PBEsol gives Ag3 Cd1 La1 Si2 [Amm2] (in the unit cell of LaCuAg₃Si₂) (remark: doubtful: the k-mesh, or the interpolation on it, may be too coarse) a mean density of states in a window of roughly ±0.2 eV centred on EF of 0.313 states/eV per atom.

MACE-MPA-0 (machine-learned potential) predicts that Cd4S2SeTe [P3m1] (-3% uniaxial strain along [0001], other dimensions held) has an E_strained − E_unstrained of 5.984 meV per atom and an axial stress under uniaxial loading (tensile positive) of -2.154 GPa.

PBEsol predicts that Ga1 Pd6 Te1 [P4/mmm] has a formation energy per atom of -0.36 eV per atom.

PBEsol predicts that B2 Ga1 P3 [Imm2] (remark: doubtful) has an ε(0) of 11.2.

sX-LDA gives O12 Se4 Te1 Ti1 [P1̄] a calculated VBM–CBM gap of 2.98 eV.

mBEEF predicts that Cr1 P1 V1 [P3̄1m] has a calculated VBM–CBM gap of 0.00 eV.

PBEsol predicts that Nb1 O4 Pb2 [I4/mmm] has a mean density of states in a window of roughly ±0.2 eV centred on EF of 0.375 states/eV per atom.

r2SCAN predicts that ordered MgS₀.₆₂₅Se₀.₂₅Te₀.₁₂₅ [P3m1] has a directionally averaged hole effective mass (harmonic mean) of 0.478 m₀.

PBEsol gives Sn3Cd4SeTe6 [C2/m] a volume of 27.9 A^3/atom.

r2SCAN gives Mo1 Rh5 Ru1 Ta1 [Pmm2] a density ρ of 12.97 g/cm^3, a mean nearest-neighbor separation of 2.687 Å, a lattice parameter along the a axis of 3.834 Å, a unit-cell parameter b of 3.881 Å, a c-axis length of 7.680 Å and a Rh-site bond length averaged over the 12 nearest neighbours of 2.725 Å.

WC predicts that Hg1 Pb1 S2 [P3m1] has a GH of 13.37 GPa, a polycrystalline Young's modulus (Hill) of 37.09 GPa, a c11 of 77.93 GPa, a c12 of 38.14 GPa and a c13 of 42.59 GPa.

PBEsol gives TaW4MoP6 [P3m1] a volume of 15.9 A^3/atom.

r2SCAN predicts that Ga5 Hf1 Mn2 [I4/mmm] (↑↓↑↓ spin stacking of (100) planes) has a density ρ of 8.464 g/cm^3 and a mean nearest-neighbor separation of 2.675 Å.

r2SCAN gives ordered CrTa₀.₅Nb₀.₅C₂ [P2/m] a mean density of states in a window of roughly ±0.4 eV centred on EF of 0.348 states/eV per atom, a degree of spin polarisation around EF of 27.38 % and a highest spin magnetic moment among all atomic sites of 2.273 μ_B.

r2SCAN+D3(BJ) gives C₃₁H₁₉N₃ [Cc] ((001) biaxial strain, ε = -1%) a conduction-band effective mass of 6.80 m₀.

In the lab, C1 O2 (Pa-3) at ambient pressure shows a volume of 14.82 Å³/atom (150 K, diffraction). HSE06+D3 gives C1 O2 [R3̄m] (at 1 gigapascals) a volume of 13.8 A^3/atom.

SevenNet-l3i5 (machine-learned potential) predicts that Fe4 Ni1 Pd3 [I4/mmm] ((001) biaxial strain, ε = +1.6%) has an E_strained − E_unstrained of 3.607 meV per atom and a mean biaxial stress (tension positive) of 2.423 GPa.

r2SCAN-L gives CrAs2Se6 [R3] (+1.6% biaxial strain in the (0001) plane) a net magnetization of 0.22 μ_B/atom.

r2SCAN+SOC predicts that Cu2 Ga4 La3 [C2/m] (remark: doubtful: it includes the strain energy of another functional's geometry) has a formation energy per atom of -0.59 eV per atom.

HSE06+D3(BJ) predicts that Mo3 S4 Te2 [P3m1] has a formation energy per atom of -0.74 eV per atom.

LDA gives ordered LiAl₀.₅Ga₀.₅Se₂ [I4̄] (remark: doubtful: it includes the strain energy of another functional's geometry) a formation energy per atom of -1.01 eV per atom.

In experiments on Ba2BiTaO6 (R-3), the band gap is 3.2 eV (film, 40 nm, optical absorption). HSE06 gives rhombohedral double perovskite Ba₂BiTaO₆ (at 2 gigapascals) a calculated direct gap Eg,dir of 3.593 eV and a median optical transition energy E_med of 8.688 eV.

r2SCAN predicts that Fe3 Hf2 Mn1 [R3̄m] has a lattice parameter along the a axis of 4.943 Å, a c-axis length of 12.38 Å, a density ρ of 11.02 g/cm^3 and a mean nearest-neighbor separation of 2.621 Å.

HSE06 predicts that K2CdSiTe4 [Fmm2] (+2.25% biaxial strain in the (010) plane) has a calculated VBM–CBM gap of 1.42 eV.